First-principles data

PBE+D3 predicts that In2SeS (P-3m1) has an elastic tensor component C13 of 15.27 GPa, an elastic tensor component C33 of 43.57 GPa, an elastic tensor component C44 of 9.58 GPa and a Poisson's ratio (Voigt–Reuss–Hill average) of 0.286.

r²SCAN+rVV10 predicts that ordered In0.5Ga0.5N (R-3m, #166) has an elastic tensor component C13 of 98.93 GPa, an elastic tensor component C33 of 444.2 GPa, an elastic tensor component C44 of 116.2 GPa, a Poisson's ratio (Voigt–Reuss–Hill average) of 0.275, a longitudinal acoustic velocity (polycrystalline average) of 6.704 km/s and an aggregate shear-wave velocity V_S of 3.734 km/s.

DFT (PBE) predicts that AlAsIn2P2 (I-4m2, #119) has an elastic tensor component C13 of 48.60 GPa, an elastic tensor component C33 of 90.01 GPa and an elastic tensor component C44 of 41.75 GPa.

r2SCAN meta-GGA gives CNVZr (P4/mmm, #123) (remark: doubtful) an elastic tensor component C13 of 120.1 GPa, an elastic tensor component C33 of 463.4 GPa, an elastic tensor component C44 of 149.8 GPa, a Poisson's ratio (Voigt–Reuss–Hill average) of 0.227, a longitudinal acoustic velocity (polycrystalline average) of 8.885 km/s and an aggregate shear-wave velocity V_S of 5.282 km/s.

DFT (PBE) gives As2Ga3P (P3m1, #156) (on the lattice of In3PAs2) (remark: doubtful) an elastic tensor component C13 of -3.42 GPa, an elastic tensor component C33 of 58.69 GPa and an elastic tensor component C44 of 25.45 GPa.

PBEsol+D4 gives AgKNa2O2 (I4mm, #107) an elastic tensor component C13 of 35.36 GPa, an elastic tensor component C33 of 61.82 GPa, an elastic tensor component C44 of 0.42 GPa and a Poisson's ratio (Voigt–Reuss–Hill average) of 0.421.

DFT (PBEsol) predicts that VN (vanadium nitride) (P6_3mc, #186) has an elastic tensor component C13 of 211.7 GPa, an elastic tensor component C33 of 538.1 GPa, an elastic tensor component C44 of 38.72 GPa, a Poisson's ratio (Voigt–Reuss–Hill average) of 0.387, a longitudinal acoustic velocity (polycrystalline average) of 7.969 km/s and an aggregate shear-wave velocity V_S of 3.424 km/s. In the lab, VN (Fm-3m) shows a Poisson's ratio of 0.256 (film, VRH average of measured elastic constants).

DFT (PBE) gives AsLi2O6Ta (R-3, #148) an elastic tensor component C13 of 115.7 GPa, an elastic tensor component C33 of 294.0 GPa, an elastic tensor component C44 of 133.5 GPa, a Poisson's ratio (Voigt–Reuss–Hill average) of 0.217, a longitudinal acoustic velocity (polycrystalline average) of 7.108 km/s and an aggregate shear-wave velocity V_S of 4.272 km/s.